Crystal	Symmetry	measured	Method	Atomic volume [Å³/atom]
Na3La3Sn2Se8	C2	-	HSE06 hybrid DFT	28.2
rhombohedral tantalum tin hydride (Ta3SnH2)	R32	-	r2SCAN meta-GGA	13.2
hexagonal thorium iridium boride (ThIr3B2)	P6/mmm	volume 13.84 Å³/atom (diffraction)	DFT (PBEsol)	13.7
tetragonal ordered CuGa0.5Al0.5Te2	I-4	-	HSE06 hybrid DFT	27.7
hexagonal protactinium platinum phosphide (PaPtP)	P63/mmc	-	r2SCAN meta-GGA	19.1
orthorhombic potassium sodium indium phosphide (K2NaInP2)	Ibam	volume 27.34 Å³/atom (diffraction)	vdW-DF3-opt2	26.8
tetragonal cesium indium tin telluride (CsInSnTe4)	I-4	-	r2SCAN meta-GGA	44.2
orthorhombic rubidium copper silicide (Rb3CuSi4)	Ama2	-	r2SCAN meta-GGA	31.7